Computed values

Calculations on Bi1 Cd3 P1 (space group Cmme) (P = 0.5 GPa) with PW91 (remark: doubtful) yield a density of states within about 0.2 eV of the Fermi level of 0.327 states/eV per atom.

Calculations on CsRbFCl (space group P4mm) (+1.5% uniaxial strain along [110]) with GGA-PBE yield a lattice constant a of 4.496 Å, a lattice constant c of 7.107 Å, a density of 3.154 g/cm³, a mean distance to the nearest neighbour of 2.943 Å, a shortest distance from Rb to its first shell of neighbours of 2.698 Å and a longest distance from Rb to its first shell of neighbours of 2.698 Å.

Calculations on Cd1 Rb1 Sb1 (space group P4/nmm) with PBE0 yield a computed band gap of 0.0 eV.

Measurements on SrTiO3 (perovskite) find a band gap of 3.2 eV (n-type anode, band-gap light photon energy). With GW (G0W0@PBEsol), we obtain for strontium titanate (SrTiO3) (space group Amm2) (biaxial ε∥ = -1%, (010) plane) a computed band gap of 3.6 eV.

Calculations on Hf2 Mg3 O7 (space group Cmc2_1) with r2SCAN meta-GGA yield a mean electron mass of 0.45 electron masses.

Calculations on Al4PAs2Sb (space group Pmm2) (-1% uniaxial strain along [001]) with GFN1-xTB (tight binding) yield an energy relative to the unstrained cell of 0.340 meV/atom and a uniaxial stress, positive in tension of -0.479 GPa.

With PET-OMat-S (machine-learned potential), we obtain for C1 Pb1 Sc3 (space group Pm-3m) a shear modulus (Hill average) of 76.32 GPa, a Young's modulus (Hill average) of 180.9 GPa, an elastic constant C11 of 208.8 GPa, an elastic constant C12 of 39.14 GPa, an elastic constant C44 of 71.11 GPa and a Poisson's ratio (Hill average) of 0.185.

With GGA-PBEsol, we obtain for O6 Pb2 Sc1 Ta1 (space group Pmm2) a lattice constant a of 4.007 Å, a lattice constant b of 8.103 Å, a lattice constant c of 4.172 Å, a density of 9.028 g/cm³ and a mean distance to the nearest neighbour of 2.045 Å.

Calculations on Co1 F4 Fe1 (space group Cmmm) with SevenNet-0 (machine-learned potential) yield a shear modulus (Hill average) of 23.31 GPa and a Young's modulus (Hill average) of 64.68 GPa.

Calculations on MnFe3 (space group P4/mmm) with GGA-PBE yield a density of states within about 0.2 eV of the Fermi level of 0.987 states/eV per atom, a spin polarisation near the Fermi level of 43.62 % and a largest spin moment on one atom of 2.231 μB.

With DFT-LDA, we obtain for hexagonal diamond silicon (+2.4% strain applied along the [0001] axis) a lowest optical phonon at the zone centre (negative if imaginary) of 104.8 cm⁻¹.

With r2SCAN meta-GGA, we obtain for Hf3 O8 Zr1 (space group Amm2) (constrained to the Hf3TiO8 lattice) a mean distance to the nearest neighbour of 2.044 Å and a mean distance from the Zr site to its 4 nearest neighbours of 2.058 Å.

Calculations on SiGeO4 (space group Cmmm) with GGA-PBE yield a volume of 9 Å³ per atom.

Calculations on Na2 Nb1 S6 Ta1 (space group R3) with SevenNet-0 (machine-learned potential) yield an elastic constant C11 of 56.96 GPa, an elastic constant C12 of 39.21 GPa, an elastic constant C13 of 31.28 GPa, an elastic constant C33 of 62.04 GPa and an elastic constant C44 of -6.73 GPa.

As measured, BaO (Fm-3m) has a highest zone-centre phonon of 146 cm⁻¹ (infrared TO mode). With PET-MAD-S 1.6+D3(BJ) (machine-learned potential), we obtain for rocksalt barium oxide (remark: without LO-TO splitting) a top optical phonon of 125 cm⁻¹.

With HSEsol, we obtain for cubic perovskite KNiF3 (space group Pm-3m) (+2.4% uniaxial strain along [110]) a net moment of 0.0 μB per atom.

With GGA-PBEsol, we obtain for silver metasilicate (Ag2SiO3) (space group Cmcm) a hole mass (harmonic mean over directions) of 1.117 m_e.

With GGA-PBEsol, we obtain for silicon carbide (SiC) (space group I-4m2) (biaxial ε∥ = +2%, (001) plane) a density of states within about 0.2 eV of the Fermi level of 0.250 states/eV per atom and a mean in-plane stress, positive in tension of 3.517 GPa.

Calculations on pyrite-type magnesium fluoride (P = 5 GPa) with GGA-PBEsol (remark: doubtful) yield a hole mass (harmonic mean over directions) of 2.863 m_e.

Calculations on Al3 In1 O6 (space group Cm) (constrained to the InGa3O6 lattice) with GGA-PBEsol yield a mean electron mass of 0.28 electron masses.

Calculations on KO3Cl (space group Pnma) (+4.5% shear strain between [001] and [100]) with r2SCAN meta-GGA yield an energy relative to the unstrained cell of 0.834 meV/atom and a shear stress of 0.352 GPa.

With TPSS, we obtain for Cu2 Pd1 Sn1 (space group P2_1/m) (biaxial ε∥ = +0.5%, (001) plane) a computed band gap of 0.0 eV.

Calculations on Bi3 Ge1 Sb1 Te7 (space group P3m1) (P = 2 GPa) with rev-vdW-DF2 (remark: doubtful: the gap is so narrow that the bands may be inverted) yield a mean electron mass of 0.10 electron masses.

With PBE+D3(BJ), we obtain for Mo1 S2 Se6 W3 (space group P3m1) (biaxial ε∥ = +1.6%, (0001) plane) a volume of 20 Å³ per atom.